{"formula": "H2ZnSO5", "sg": "P-1", "case": "-1.2% biaxial strain in the (100) plane", "xc": "DFT (PBEsol)", "volume [Å³/atom]": 9.6, "lab value": "unstrained H2ZnSO5 (C2/c): volume = 9.83 Å³/atom (diffraction)"}
{"formula": "VGeO4", "sg": "Cmmm", "xc": "DFT (PBE)", "net magnetic moment [μB/atom]": 0.16}
{"formula": "alpha-PbO2-type GeO2", "xc": "DFT (PBE)", "volume [Å³/atom]": 9.5, "lab value": "GeO2 (P42/mnm): volume = 9.26 Å³/atom (diffraction)"}
{"formula": "strontium titanium oxide SrTiO3", "sg": "P4/mbm", "case": "+0.8% biaxial strain in the (110) plane", "xc": "rigid-ion Morse (force field)", "volume [Å³/atom]": 12.2, "lab value": "unstrained SrTiO3 (Pm-3m): volume = 11.91 Å³/atom (diffraction)"}
{"formula": "intermetallic PtNi2", "sg": "I4/mmm", "case": "+1.6% uniaxial strain along [110]", "xc": "DFT (PBE)", "net magnetic moment [μB/atom]": 0.55}
{"formula": "Al", "sg": "P6/mmm", "xc": "PW91", "remark": "doubtful: it includes the strain energy of another functional's geometry", "energy relative to the fcc structure [meV/atom]": 111.9}
{"formula": "Al3B5N8", "sg": "Pmm2", "case": "at 0.5 GPa", "xc": "GLLB-SC", "calculated band gap [eV]": 5.91}
{"formula": "cesium strontium arsenide Cs5Sr2As3", "sg": "I4/mmm", "xc": "MACE-MPA-0 (machine-learned potential)", "remark": "without LO-TO splitting", "highest zone-center phonon frequency [cm-1]": 122}